Computed values

Calculations on C2H4O2SSe (Pc) (at 1.5 GPa) with rVV10 yield a hole mass (harmonic mean over directions) of 1.374 m_e.

Calculations on FePtNi3 (Imm2) with PBEsol+DMFT yield a largest lasting moment of a d shell in the paramagnet of 2.499 μB and a largest instantaneous moment of a d shell of 2.751 μB.

With r2SCAN, we obtain for K2Ti4O9 (C2/m) (+2.4% uniaxial strain along [010]) a calculated band gap of 3.5 eV. When unstrained K2Ti4O9 (C2/m) is measured, the band gap is 3.54 eV (optical absorption edge).

With HSE06, we obtain for Be2Zn3S5 (No. 160) (-1.2% [0001] uniaxial strain) a lattice constant a of 3.687 Å, a lattice constant c of 44.77 Å, a density of 3.539 g/cm³, a mean distance to the nearest neighbour of 2.201 Å, a shortest distance from Be to its first shell of neighbours of 2.070 Å and a longest distance from Be to its first shell of neighbours of 2.217 Å.

With PBEsol, we obtain for Fe2PtCu2Ni2 (No. 12) a density of 11.17 g/cm³, a mean distance to the nearest neighbour of 2.472 Å, a lattice constant a of 8.125 Å, a lattice constant b of 3.583 Å, a lattice constant c of 5.674 Å and a β of the conventional cell of 97.18 °.

Calculations on MnNi5Ag6 (No. 71) (keeping the MnNi5Zn6 lattice) with PBEsol yield a mean distance to the nearest neighbour of 2.487 Å and a mean distance from the Ag site to its 12 nearest neighbours of 2.560 Å.

With rVV10, we obtain for CSe2 (No. 64) (under an applied pressure of 3 GPa) a volume of 23 Å³ per atom.

Calculations on VTiSi4 (No. 22) with r2SCAN yield a longest distance from V to its first shell of neighbours of 2.733 Å.

With rVV10+U+SOC, we obtain for Na3Sr3Sb2Bi (No. 189) a calculated band gap of 0.4 eV.

With PET-OMat-S (machine-learned potential), we obtain for MnPtNi2 (P4/mmm) a shear modulus (Hill average) of 94.73 GPa, a Young's modulus (Hill average) of 238.7 GPa, an elastic constant C11 of 244.3 GPa, an elastic constant C12 of 130.2 GPa, an elastic constant C13 of 125.8 GPa and an elastic constant C33 of 238.0 GPa.

Calculations on Fe3Ge (Pm-3m) (-2% uniaxial strain along [001]) with PBEsol+SOC yield a net magnetic moment of 1.6 μB per atom. Measurements on unstrained Fe3Ge (cubic L1_2 (ε1), Pm-3m) find a saturation moment per atom of 1.65 μB (0 K).

Calculations on AtIBr2 (No. 36) with HSE06+D3 (remark: doubtful: it relaxed to a cell whose proportions differ from the given one's by over 8%) yield a volume of 46 Å³ per atom.

Calculations on BaNi2Si (No. 194) with optB86b-vdW+SOC yield a density of states within about 0.2 eV of the Fermi level of 0.756 states/eV per atom.

With rev-vdW-DF2, we obtain for Zr2TiVS8 (P-3m1) (remark: without LO-TO splitting) a highest zone-center phonon frequency of 367 cm⁻¹.

Calculations on CaAgSb (No. 62) ((001) in-plane biaxial strain of +0.5%) with r2SCAN yield a volume of 25 Å³ per atom. Experiment gives unstrained CaAgSb (Pnma) a volume of 24.75 Å³/atom (diffraction).

With HSE06, we obtain for Sr4Sb2S (No. 139) a formation energy of -1.4 eV per atom.